Computed values

rev-vdW-DF2 run on ZnGe₂HfO₅ (#156) finished: unit-cell parameter a = 3.210 Å, unit cell dimension c = 15.19 Å, volumetric mass density = 5.747 g/cm3, average distance from each atom to its closest neighbor = 2.025 Å
PET-OMat-S (machine-learned potential) run on La2Ru3Pt3B4 (P6/mmm), -1% biaxial strain in the (10-10) plane finished: atomic volume = 14 A^3/atom
DFT (PBE) run on ScBiO₂Te (#107) finished: volumetric mass density = 7.358 g/cm3, average distance from each atom to its closest neighbor = 2.426 Å, unit-cell parameter a = 3.867 Å, unit cell dimension c = 12.48 Å, average of the 22 shortest interatomic distances from the Te site = 3.656 Å
DFT (PBEsol) run on Fe₂CoNi (#187) (remark: doubtful) finished: mean density of states in a window of roughly ±0.2 eV centred on E_F = 1.438 states/eV per atom, near-E_F spin polarization = -5.09 %
rev-vdW-DF2 run on PbGeO₂ (#36) (remark: doubtful) finished: directional harmonic mean hole mass ⟨1/m_h*⟩⁻¹ = 2.295 m0
PET-OMat-S (machine-learned potential) run on Au2P3 (C2/m), +3% uniaxial strain along [001] finished: atomic volume = 20 A^3/atom [expt.: unstrained Au2P3 (C2/m): volume 18.77 Å³/atom (diffraction)]
HSE06@PBE run on GeSi₁₁ (#5) finished: calculated bandgap = 1.1 eV
PET-MAD-S 1.6 (machine-learned potential) run on Si₄CGe₃ (#6), +3.6% [001] uniaxial strain finished: atomic volume = 19 A^3/atom
DFT (PBEsol) run on α-Sr₂VO₄ (#139) finished: atomic volume = 13 A^3/atom [expt.: volume 13.22 Å³/atom (diffraction)]
revPBE+D3(BJ) run on BiSb₅Se₃Te₆, two-dimensional (2D) nanosheet, uniaxial strain of +1.5% parallel to the shortest primitive vector, no Poisson relaxation finished: ionization energy = 5.0 eV
DFT (PBEsol) run on Au₂Ni₂Pd₂InGe (#156) finished: unit-cell parameter a = 2.900 Å, unit cell dimension c = 33.51 Å, volumetric mass density = 12.40 g/cm3, average distance from each atom to its closest neighbor = 2.582 Å, shortest Pd–X distance (X in the first shell) = 2.585 Å, longest Pd–X distance (X = first-shell neighbor) = 2.900 Å
PBE+U run on NaLuVO4 (Pbcm) finished: unit-cell parameter a = 11.68 Å, unit cell dimension b = 5.483 Å, unit cell dimension c = 5.353 Å
RPBE run on Ta₂NbCN₂ (#6) finished: mean density of states in a window of roughly ±0.2 eV centred on E_F = 0.224 states/eV per atom
HSE03 run on VAsBr (#65), under 4 GPa pressure finished: maximum atom-resolved spin moment = 2.089 μ_B
SevenNet-0 (machine-learned potential) run on Ni2GaSb (Pmn21) (remark: doubtful: it relaxed to a cell whose proportions differ from the given one's by over 8%) finished: E_f = -0.3 eV/atom
DFT (PBE) run on Y2GeSnO7 (Cm), -1.5% biaxial strain in the (010) plane (remark: doubtful) finished: directional harmonic mean hole mass ⟨1/m_h*⟩⁻¹ = 2.351 m0
PBEsol0 run on lead titanium oxide (#160), [0001] axis strained by +2%, remaining dimensions unchanged finished: calculated bandgap = 4.1 eV
SevenNet-l3i5 (machine-learned potential) run on AuScF₄ (#166) finished: E_f = -2.6 eV/atom
RPBE run on In₂GaAlO₆ (#187) finished: directional harmonic mean hole mass ⟨1/m_h*⟩⁻¹ = 1.835 m0
SevenNet-0 (machine-learned potential) run on YReRu₂Si₂ (#65), [100] axis strained by +2%, remaining dimensions unchanged finished: elastic strain energy = 3.954 meV per atom, uniaxial tensile stress (negative in compression) = 3.780 GPa
PBE+D3(BJ) run on InGaS₂, two-dimensional (2D) nanosheet (remark: doubtful) finished: ionization energy = 6.5 eV
B3LYP run on CdZnO2 (R3m), +3% uniaxial strain along [0001] finished: calculated lowest direct bandgap = 1.622 eV
PET-OMat-S (machine-learned potential) run on Pd₂CuSn (#156) finished: wavenumber of the lowest-lying optical phonon at the Brillouin zone centre (negative if imaginary) = 65.22 cm-1
r2SCAN meta-GGA run on In₆NP₃Sb₂ (#156) finished: mean density of states in a window of roughly ±0.4 eV centred on E_F = 0.072 states/eV per atom